DFT results

PET-OMAD-S (machine-learned potential) run on AlSb, at 4 GPa finished: bulk modulus B0 = 66 GPa [observed: AlSb (zincblende, F-43m) at ambient pressure: bulk modulus = 58.2 GPa]
HSE06@PBE run on B3 BeSe, at 3 GPa finished: calculated direct band gap = 5.699 eV [observed: BeSe (zincblende, F-43m) at ambient pressure: smallest direct gap = 5.5 eV (direct gap at zone centre)]
DFT (PBEsol) run on Mg3Lu2Sc (space group P-3m1) finished: polycrystalline P-wave velocity = 3.966 km s⁻¹, speed of sound (shear waves, polycrystal) = 2.228 km s⁻¹, Debye temperature from elastic wave velocities = 255.7 K
GFN1-xTB (tight binding) run on hexagonal diamond Si (space group P6_3/mmc, hexagonal), +0.8% uniaxial strain along [11-20] finished: volume per atom = 22.1 A^3/atom [observed: unstrained Si (Fd-3m): volume = 20.02 Å³/atom (diffraction)]
r2SCAN meta-GGA run on hcp Hf (space group P6_3/mmc, hexagonal), +2% biaxial strain in the (0001) plane finished: volume per atom = 23.0 A^3/atom [observed: unstrained Hf (P63/mmc): volume = 22.35 Å³/atom (diffraction)]
DFT (PBE) run on tetragonal GeSiW (space group I4mm, tetragonal) finished: volume per atom = 14.6 A^3/atom
TPSS run on Cu, at 1.5 GPa finished: density of states within about 0.2 eV of the Fermi energy = 0.292 states/eV per atom, Fermi velocity averaged over the Fermi surface = 11.10 10⁵ m/s
r2SCAN meta-GGA run on trigonal CMoSiW (space group P3m1, trigonal) finished: ρ0λ within the basal plane = 20.84 10⁻¹⁶ Ω m², c-axis resistivity scaling figure of merit (ρ0λ) = 11.28 10⁻¹⁶ Ω m²
DFT-LDA run on beta-Sn (space group I41/amd) finished: density of states within about 0.2 eV of the Fermi energy = 0.462 states/eV per atom, Fermi velocity averaged over the Fermi surface = 13.06 10⁵ m/s, Drude plasma energy ħω_p averaged over directions = 9.242 eV, Drude ħω_p (ab-plane component) = 9.543 eV, Drude plasma frequency for light polarized along c = 8.607 eV, mean ρ0 × λ over crystal directions = 8.213 10⁻¹⁶ Ω m²
PBEsol on HSE06 bands + SOC run on tetragonal ordered Al0.5Ga0.5P (space group P-4m2, tetragonal) finished: 300 K electron mobility averaged over x, y and z = 233.0 cm² V⁻¹ s⁻¹, c-axis electron mobility μn (300 K) = 330.6 cm² V⁻¹ s⁻¹, hole mobility at 300 K averaged over x, y and z = 133.0 cm² V⁻¹ s⁻¹, μh,ab (300 K) = 135.2 cm² V⁻¹ s⁻¹
DFT (PBEsol) run on trigonal GaHSnSr (space group P3m1, trigonal) finished: volume per atom = 21.3 A^3/atom [observed: volume = 22.59 Å³/atom (diffraction)]
PET-OMat-S (machine-learned potential) run on zinc blende BP (space group F-43m, cubic), +2.4% biaxial strain in the (001) plane, other dimensions held finished: E_strained − E_unstrained = 15.21 meV per atom, ⟨σ∥⟩ (tension positive) = 8.301 GPa